Simulation summary

We ran r2SCAN on NiRh intermetallic (space group P4/mmm) and found that its modulus of elasticity in shear is 107 GPa and its elastic modulus (E) is 277 GPa.
We ran a learned potential, Reuss's bound at 300 K, on a structure that the potential relaxed and DFT didn't on Ir₄ZnAl₃ intermetallic (space group Pmmm) and found that its MLIP-predicted bulk modulus (Reuss average) at 300 K is 234.8 GPa.
We ran r2SCAN on the (21-30) surface of wurtzite CdTe (space group P63mc) and found that its surface energy σ is 0.24 J m⁻².
We ran r2SCAN on hafnium molybdenum silicide (Hf₂MoSi₂) (space group P4/mbm) and found that its cell volume per atom is 16.6 Å3/atom.
We ran r²SCAN+U on scheelite-type strontium molybdate and found that its modulus of elasticity in shear is 36 GPa and its elastic modulus (E) is 92 GPa. Experimentally, it has a shear modulus of 33.4 GPa (Hill average from single-crystal elastic constants, ultrasonic pulse) and a Young's modulus of 87 GPa.
We ran the RPA on a reaction (on r²SCAN's orbitals, with some energies from r²SCAN) on LaNi₄Ga intermetallic (space group P6̄m2) (remark: from its rivals) and found that its exothermicity of N₂ uptake (RPA) is 3.14 eV per molecule.
We ran r²SCAN+rVV10 on the CaAs₂P(1 1̄ 0) surface (space group P1̄) and found that its vacuum work function is 4.95 eV.
We ran r²SCAN+D4 on C₁₄S₄F₈ (space group P2₁/c) and found that its cell volume per atom is 13.7 Å3/atom. As measured, C14S4F8 (P21/c) has a volume of 14.04 Å³/atom (293 K, diffraction).
When zirconium vanadium fluoride (ZrVF₆) (space group Fm3̄m) is calculated with HSE06, the calculated minimum direct band gap is 3.29 eV.
We ran the RPA on the bulk modulus (on r²SCAN's orbitals) on CuCdAlTe3 (space group Cm) and found that its B0 (RPA) is 53.2 GPa.
We ran HSE06 on barium tin sulfide (BaSnS₂) (space group P2₁/c) and found that its modulus of elasticity (HSE06) is 36 GPa, its modulus of elasticity in shear is 13.9 GPa, its Heyd–Scuseria–Ernzerhof (HSE06) bulk modulus B is 27 GPa and its ν_poly is 0.283.
When K₂ZrB₂O₆ (space group R3̄m) is calculated with r2SCAN, the bulk modulus is 78 GPa.
We ran r²SCAN+rVV10 on the (1 1 2) face of F (fluorine) (space group Cmce) and found that its surface energy σ is 0.12 J m⁻².
When Ge₂SeS (space group P1̄) is calculated with r²SCAN+rVV10, the modulus of elasticity in shear is 21 GPa and the elastic modulus (E) is 52 GPa.
When cubic perovskite MoBaO₃ (element: O, hole: whole) is calculated with r²SCAN, with a whole hole, the O K-edge XANES first-peak cross section (full core hole) is 0.276 Mb.
When the (303̄1) face of terbium platinum germanide (Tb₂PtGe₃) (space group P6/mmm) is calculated with r2SCAN, the surface energy σ is 1.10 J m⁻².
We ran derived from r²SCAN and from the RPA on formation and cohesion (on r²SCAN's orbitals) on Hf₆ON (space group R3̄) and found that its RPA–DFT formation energy discrepancy is 0.075 eV/atom.
We ran r²SCAN+U on copper vanadium fluoride (CuVF₆) (space group P1̄) and found that its modulus of elasticity in shear is 27 GPa and its elastic modulus (E) is 62 GPa.
We ran HSE06+D3 on copper cadmium gallium sulfide (CuCdGaS₃) (space group Cc) and found that its calculated Eg is 1.86 eV.
When Mg₂GeSiN₄ (space group Pmn2₁) is calculated with HSE06, the cell volume per atom is 11.1 Å3/atom.
When Ca₃K₂Si₃O₁₀ (space group P1̄) is calculated with G0W0 with the Bethe-Salpeter equation (from r²SCAN), the lowest direct excitonic transition energy from G₀W₀ and the Bethe–Salpeter equation is 6.61 eV and the calculated exciton binding energy included in the optical gap is 0.69 eV.
When the (10-10) surface of Ti2InN (space group P63/mmc) is calculated with r2SCAN, the surface energy σ is 1.49 J m⁻².
When the (1 1 2) face of Ta₄NiGa intermetallic (space group P4/nbm) (spin polarization neglected) is calculated with r2SCAN, the surface energy σ is 2.75 J m⁻².
We ran r²SCAN+rVV10 on kesterite copper zinc silicon selenide and found that its magnetization M is 0.00 Bohr magnetons per atom.